LDA (VWN) run on MoTi2N3 (P-3m1, No. 164) finished: calculated band gap = 0.00 eV
HSE06@PBE run on ordered Ge0.75Si0.25O2 (P2/m, No. 10) finished: calculated band gap = 3.68 eV
HSE06@PBE run on KTlAs2F12 (P-1, No. 2) finished: calculated band gap = 5.98 eV
optB86b-vdW run on Mo2ZrS6, freestanding sheet, in the ZrSn2S6 lattice finished: calculated band gap = 0.00 eV
HSE06@PBE run on In4TeSeS2 (Pm) finished: calculated band gap = 1.05 eV
B3PW91 run on PbSiCl6 (C2, No. 5) finished: calculated band gap = 4.95 eV
r2SCAN meta-GGA run on Cd5MgSe6 (P3m1, No. 156) finished: calculated band gap = 1.31 eV
HSE06 hybrid DFT run on GaCuSiO4 (Cc, No. 9), -0.5% (001) biaxial strain finished: calculated band gap = 1.78 eV
SCAN run on HgCd3Se2Te2 (Pmm2, No. 25), -3% (001) biaxial strain finished: calculated band gap = 0.25 eV
DFT-LDA run on Be2CsBO3F2 (R32, No. 155), P = 5 GPa finished: calculated band gap = 6.42 eV; vs experiment: Be2CsBO3F2 (R32) at ambient pressure: optical gap 8.23 eV (UV absorption edge)
DFT (PBEsol) run on Ge5Si (P2/m, No. 10) finished: calculated band gap = 0.17 eV
DFT-LDA run on Cr2Br5 (C2/c) finished: calculated band gap = 0.15 eV
HSE06@PBE run on K2SeBr6 (Fm-3m, No. 225), +1.5% (001) biaxial strain finished: calculated band gap = 2.42 eV
PBE0 run on YSc4N5 (R-3m, No. 166) (remark: doubtful: the step to a band edge, which was taken from another method's bands, may not hold here) finished: calculated band gap = 1.45 eV
HSE06 hybrid DFT run on PbTiO3 (P4mm), +3.6% biaxial strain in the (100) plane finished: calculated band gap = 2.80 eV
HSE06 hybrid DFT run on Sb4S3Te3 (P2/m) (remark: doubtful: the k-points may have missed a band edge, or a crossing of bands) finished: calculated band gap = 0.22 eV
HSE06+D3(BJ) run on GeSn2N4 (Pm, No. 6), P = 4 GPa finished: calculated band gap = 1.84 eV
HSE06 hybrid DFT run on ordered AlTe0.5Se0.5 (R3m, No. 160) finished: calculated band gap = 1.56 eV
GW (G0W0 from PBE) run on NbLaO4 (P-4m2, No. 115) finished: calculated band gap = 2.28 eV; vs experiment: NbLaO4 (C2/c): optical gap 4.35 eV (from a fit that allows for excitons, at an unstated temperature, by diffuse reflectance, on a powder)
DFT-LDA run on ZnMg2O3 (P-6m2, No. 187) finished: calculated band gap = 1.73 eV
DFT (PBE) run on TaSnBa2O6 (P4/mmm, No. 123) finished: calculated band gap = 0.00 eV
DFT (PBEsol) run on CoPdTi2Si4 (Pm, No. 6) finished: calculated band gap = 0.00 eV
GW (G0W0 from PBE) run on wurtzite MgO (P6_3mc, No. 186), in the ZnO lattice finished: calculated band gap = 5.89 eV; vs experiment: unstrained MgO (rock-salt, Fm-3m): band gap 7.8 eV (approximate)
HSE06@PBE run on Ga3AlB4N4P4 (P-6m2, No. 187), +3% (0001) biaxial strain (remark: doubtful: the k-points may have missed a band edge, or a crossing of bands) finished: calculated band gap = 0.63 eV